{"compound": "AgPdSr₂", "space_group": "P4/mmm", "method": "vdW-DF2", "volume [Å3/atom]": 30.0}
{"compound": "NbBaSb₂O₈", "space_group": "P-3m1", "method": "PBEsol", "volume [Å3/atom]": 17.9}
{"compound": "VS", "space_group": "P6₃mc", "system": "moments aligned in the same direction", "method": "SOGGA", "volume [Å3/atom]": 18.5, "measured": "VS (P63/mmc): volume = 14.21 Å³/atom (diffraction)"}
{"compound": "Ca4MgTe5", "space_group": "R-3m", "system": "at 3 GPa", "method": "PET-OMat-S+D3(BJ) (machine-learned potential)", "volume [Å3/atom]": 28.2}
{"compound": "Co₂Fe₂Mn", "space_group": "Fmm2", "method": "PBEsol", "volume [Å3/atom]": 10.9}
{"compound": "MnPd₅", "space_group": "Cmmm", "method": "PET-OMat-S (machine-learned potential)", "volume [Å3/atom]": 15.2}
{"compound": "Li₈Pt", "space_group": "I4/mmm", "system": "-2.4% (001) biaxial strain", "method": "PET-OMAD-S (machine-learned potential)", "volume [Å3/atom]": 16.2}
{"compound": "Sn₄CdSe₅", "space_group": "I4/m", "method": "N12", "volume [Å3/atom]": 26.1}
{"compound": "WRu8", "space_group": "I4/mmm", "method": "PBEsol", "volume [Å3/atom]": 13.6}
{"compound": "half-Heusler BiNiEr", "space_group": "F-43m", "method": "MACE-MPA-0 (machine-learned potential)", "volume [Å3/atom]": 22.5}
{"compound": "WV₃Si₂C₆", "space_group": "P3m1", "system": "17% unlike-species pairs, P3m1 ordering", "method": "PBEsol", "volume [Å3/atom]": 11.2}
{"compound": "SrCaCu2As2", "space_group": "P-3m1", "system": "-1.5% uniaxial strain along [0001]", "method": "PET-OMAD-S (machine-learned potential)", "volume [Å3/atom]": 20.3}
{"compound": "NiFe₃", "space_group": "Immm", "system": "at p = 2 GPa", "method": "SOGGA", "volume [Å3/atom]": 10.9}
{"compound": "SnZnCu₂O₄", "space_group": "P-1", "system": "P-1-type ordering", "method": "PBEsol", "volume [Å3/atom]": 12.4}
{"compound": "Cd4Se2STe", "space_group": "P1", "system": "P1 order with 80% unlike pairs", "method": "r2SCAN", "volume [Å3/atom]": 29.5}
{"compound": "Al₅Pt", "space_group": "P-3m1", "method": "EAM (force field)", "remark": "doubtful: it relaxed to a cell whose proportions differ from the given one's by over 8%", "volume [Å3/atom]": 15.9}
{"compound": "CdHgSe2", "space_group": "P4/mmm", "method": "r2SCAN", "volume [Å3/atom]": 23.4}
{"compound": "CSi3", "space_group": "Pmmn", "method": "PET-OMAD-S (machine-learned potential)", "volume [Å3/atom]": 14.7}
{"compound": "Al₄Pt₃Ru", "space_group": "P4/mmm", "method": "HSE06", "volume [Å3/atom]": 14.0}
{"compound": "hcp Cu", "space_group": "P63/mmc", "method": "MACE-MPA-0 (machine-learned potential)", "volume [Å3/atom]": 12.0, "measured": "Cu (Fm-3m): volume = 11.50 Å³/atom (diffraction)"}
{"compound": "Ti", "space_group": "P6/mmm", "system": "-0.5% uniaxial strain along [0001]", "method": "TPSS", "volume [Å3/atom]": 16.6, "measured": "unstrained Ti (P63/mmc): volume = 17.66 Å³/atom (diffraction)"}
{"compound": "Cr₂ZrB₄", "space_group": "Immm", "method": "PBEsol", "volume [Å3/atom]": 9.1}
{"compound": "YCl₃", "space_group": "P6₃/m", "method": "PBEsol", "volume [Å3/atom]": 23.0, "measured": "YCl3 (C2/m): volume = 31.05 Å³/atom (diffraction)"}
{"compound": "V2MoSi2", "space_group": "P4/mbm", "method": "HSE06", "volume [Å3/atom]": 13.2}